{"compound": "NiAs-type NiTe", "space_group": "P6_3/mmc, #194", "experiment": "formation enthalpy -0.185 eV/atom (NiAs type, 298 K)", "method": "LDA", "remark": "doubtful: it includes the strain energy of another functional's geometry", "E_form [eV/atom]": -0.2}
{"compound": "alpha-Sr2VO4", "system": "(001) slab, 18.8 Å thick film", "experiment": "Sr2VO4 (I4/mmm): band gap 0.2 eV (film, optical conductivity)", "method": "r2SCAN+rVV10", "calculated VBM–CBM gap [eV]": 0.0}